Q: What does r²SCAN give for BaO₃Ta in Pm-3m, No. 221?
A: The volume is 14 Å3/atom.

Task: estimate the PET-OMAD-S (machine-learned potential) result for CdPbSSe in P2/m, No. 10.
Answer: volume 24 Å3/atom

Q: What does MACE-MPA-0 (machine-learned potential) give for AgMgO₂PS₂ in C2, No. 5?
A: The volume is 19 Å3/atom.

Q: What does PBEsol give for O₆RuTi₂ in P312, No. 149 ((0001)-plane biaxial strain: -0.75%)?
A: The volume is 10 Å3/atom.

Task: estimate the r²SCAN result for CaINSr in P-6m2, No. 187 (ordered, space group P3m1, 100% unlike pairs).
Answer: volume 25 Å3/atom

Task: estimate the PET-OMat-S (machine-learned potential) result for CoGa₄Pd₃Sr₂ in P-4m2, No. 115 (remark: doubtful: it relaxed to a cell whose proportions differ from the given one's by over 8%).
Answer: volume 20 Å3/atom

In experiments on Rh2Si2U (I4/mmm), the volume is 16.08 Å³/atom (diffraction).
Q: What does PET-OMat-S (machine-learned potential) give for Rh₂Si₂U in P4/nmm, No. 129?
A: The volume is 16 Å3/atom.

Task: estimate the PBEsol result for Ag₂GeHgS₂Se₂ in Fmm2, No. 42.
Answer: volume 24 Å3/atom

Q: What does rVV10 give for I₆Li₂Re in P-31m, No. 162 (remark: not the ground state)?
A: The volume is 33 Å3/atom.

Task: estimate the HSE06 result for GdSc2ZnN in P4/mmm (at 10 GPa).
Answer: volume 17 Å3/atom

Task: estimate the PBEsol result for TaTi3P4 in C2 (at 16 GPa).
Answer: volume 14 Å3/atom

Q: What does PBEsol give for BeMg3S2Se2 in R3m?
A: The volume is 22 Å3/atom.

In experiments on unstrained CuGaO2 (Pna21), the volume is 11.90 Å³/atom (293 K, diffraction).
Task: estimate the PET-OMat-S (machine-learned potential) result for beta-copper gallium oxide (uniaxial strain ∥ [001]: -2.4%).
Answer: volume 12 Å3/atom

In the lab, C5H12Cl2N2Pd (P212121) at ambient pressure shows a volume of 10.13 Å³/atom (150 K, diffraction).
Task: estimate the rVV10 result for C₅H₁₂Cl₂N₂Pd in P2₁2₁2₁, No. 19 (under 3 GPa pressure).
Answer: volume 9 Å3/atom

Q: What does LDA give for CoIr₂Pt in P4mm, No. 99 (all spins aligned parallel)?
A: The volume is 13 Å3/atom.

Q: What does r²SCAN give for KLiO₂Zn in C2/m, No. 12 (uniaxial strain ∥ [001]: +2.4%)?
A: The volume is 13 Å3/atom.

Task: estimate the HSE06 result for MgZrZn in P4/nmm.
Answer: volume 20 Å3/atom

Task: estimate the HSE06 result for W2Mo8AlNi in P-1.
Answer: volume 15 Å3/atom

As measured, WB2 (P6/mmm) has a volume of 8.03 Å³/atom (diffraction).
Q: What does SCAN give for AlB2-type WB2 in P6/mmm?
A: The volume is 9 Å3/atom.

Q: What does HISS+SOC give for Al₂Pd in Fm-3m, No. 225 (under 4 GPa pressure)?
A: The volume is 17 Å3/atom.

Q: What does PBEsol give for Lu3CuGeS7 in P63?
A: The volume is 19 Å3/atom.

Q: What does vdW-DF-C09 give for Ba₂Nb₃O₉Sr in Cmmm, No. 65?
A: The volume is 13 Å3/atom.

Q: What does r²SCAN give for Cd2SnGeP2Bi2 in C2?
A: The volume is 29 Å3/atom.

Task: estimate the PBEsol result for Ni₃Se₄V in Ima2, No. 46.
Answer: volume 18 Å3/atom